compound  symmetry  experimental value  functional  remark  result
BaTbAgTe3  Cmcm, No. 63  -  hybrid DFT (HSE06)  4f levels left out  calculated smallest direct band-gap energy Eg,dir 1.65 eV; calculated band gap in the presence of spin-orbit coupling 1.13 eV
Cd2ZnTe2Se  Cmc2_1, No. 36  -  HSE06+D3  -  calculated smallest direct band-gap energy Eg,dir 1.85 eV; calculated band gap in the presence of spin-orbit coupling 1.62 eV; crystallographic density Dx 5.90 g cm⁻³; decomposition energy (negative if stable) 29 meV per atom
Zn2Al2S5  P21  -  hybrid DFT (HSE06)  -  calculated smallest direct band-gap energy Eg,dir 4.23 eV; crystallographic density Dx 3.02 g cm⁻³; decomposition energy (negative if stable) 21 meV per atom
Ag8Hg3Sn4WSe16  P1, No. 1  -  hybrid DFT (HSE06)  -  calculated smallest direct band-gap energy Eg,dir 0.75 eV
Ge38Sb7NI8  R3, No. 146  -  HSEsol  -  calculated smallest direct band-gap energy Eg,dir 1.44 eV; calculated band gap in the presence of spin-orbit coupling 1.32 eV; crystallographic density Dx 6.26 g cm⁻³; decomposition energy (negative if stable) 49 meV per atom
NaPO3  P-1, No. 2  NaPO3 (amorphous): density = 2.476 g/cm³  r²SCAN0  -  calculated smallest direct band-gap energy Eg,dir 8.49 eV; crystallographic density Dx 2.71 g cm⁻³; decomposition energy (negative if stable) 12 meV per atom
Cd2B2O5  P-1, No. 2  -  hybrid DFT (HSE06)  -  calculated smallest direct band-gap energy Eg,dir 4.38 eV; calculated band gap in the presence of spin-orbit coupling 4.35 eV
beta-PbO  Pbcm  PbO (P4/nmm): smallest direct gap = 2.84 eV (300 K, optical absorption)  hybrid DFT (HSE06)  -  calculated smallest direct band-gap energy Eg,dir 3.11 eV
Y2Ti3O9  Pnma, No. 62  -  HSEsol  -  calculated smallest direct band-gap energy Eg,dir 4.27 eV; crystallographic density Dx 4.86 g cm⁻³; decomposition energy (negative if stable) 43 meV per atom
Bi2Sn3Te6  R-3m, No. 166  -  hybrid DFT (HSE06)  -  calculated smallest direct band-gap energy Eg,dir 0.64 eV; calculated band gap in the presence of spin-orbit coupling 0.07 eV
Li2HgSiTe4  I-42m, No. 121  -  HSE06+D3  -  calculated smallest direct band-gap energy Eg,dir 1.74 eV; calculated band gap in the presence of spin-orbit coupling 1.45 eV; crystallographic density Dx 5.54 g cm⁻³; decomposition energy (negative if stable) 23 meV per atom
V2SiO5  I4_1/amd, No. 141  -  hybrid DFT (HSE06)  -  calculated smallest direct band-gap energy Eg,dir 3.08 eV
Li2SnSiS4  I-42m  -  hybrid DFT (HSE06)  -  calculated smallest direct band-gap energy Eg,dir 2.57 eV
Mg8Cd3ZnS12  P1, No. 1  -  r²SCANh  -  calculated smallest direct band-gap energy Eg,dir 3.78 eV; calculated band gap in the presence of spin-orbit coupling 3.76 eV; crystallographic density Dx 2.96 g cm⁻³; decomposition energy (negative if stable) 26 meV per atom
LaBiO2I2  Pmma  -  hybrid DFT (HSE06)  -  calculated smallest direct band-gap energy Eg,dir 3.60 eV
RuSe2  Pnnm, No. 58  RuSe2 (Pa-3): band gap = 0.9 eV  hybrid DFT (HSE06)  -  calculated smallest direct band-gap energy Eg,dir 1.98 eV; calculated band gap in the presence of spin-orbit coupling 1.36 eV